{"formula": "tetragonal RbN3", "sg": "P4/mmm", "case": "at 4 GPa", "xc": "PBE0", "calculated smallest direct gap [eV]": 5.801}
{"formula": "cubic LuH2", "case": "at 8 GPa", "xc": "GGA-PBEsol", "density of states within about 0.2 eV of the Fermi level [states/eV per atom]": 0.183, "mean Fermi velocity [10⁵ m/s]": 7.374, "Drude plasma energy (mean over directions) [eV]": 5.317, "resistivity times mean free path, ρλ (mean over directions) [10⁻¹⁶ Ω m²]": 13.10}
{"formula": "rock-salt ScAs", "sg": "Fm-3m", "case": "+2% biaxial strain in the (001) plane", "experiment": "unstrained ScAs (Fm-3m): resistivity = 219 μΩ cm (powder, 300 K, four-lead)", "xc": "GGA-PBEsol", "resistivity from phonons at 300 K (in the basal plane) [μΩ cm]": 17.39, "resistivity from phonons at 300 K (along c) [μΩ cm]": 14.77, "electron-phonon coupling constant λ": 0.124, "electrons' mean free path at 300 K [nm]": 25.45}
{"formula": "zinc-blende ZnO", "experiment": "ZnO (P63mc): volume = 11.90 Å³/atom (298 K, diffraction)", "xc": "GGA-PBE", "volume [Å³/atom]": 12.3}
{"formula": "hexagonal ZnS", "case": "(11-20) plane strained biaxially by -2%", "xc": "Stillinger-Weber (force field)", "energy relative to the unstrained cell [meV/atom]": 5.576, "mean in-plane stress, positive in tension [GPa]": -2.435}
{"formula": "CuAu-ordered Ga0.5Al0.5N", "sg": "P-4m2", "xc": "GGA-PBEsol", "volume [Å³/atom]": 10.9}
{"formula": "L11 PtCu", "case": "+3% uniaxial deformation along [0001]", "experiment": "unstrained PtCu (L1_1 (rhombohedral, ordered), R-3m): a = 2.7, c = 12.9 Å; unstrained PtCu (rhombohedral mineral, R-3m): density = 15.63 g/cm³ (calculated from X-ray cell)", "xc": "GGA-PBEsol", "lattice constant a [Å]": 2.685, "lattice constant c [Å]": 13.07, "density [g/cm³]": 15.79, "mean distance to the nearest neighbour [Å]": 2.674, "shortest distance from Cu to its first shell of neighbours [Å]": 2.674, "longest distance from Cu to its first shell of neighbours [Å]": 2.685}
{"formula": "CuY", "sg": "Pm-3m", "experiment": "band gap = 0 eV (B2 (CsCl type), a metal, no gap)", "xc": "r2SCAN meta-GGA", "calculated band gap [eV]": 0.00}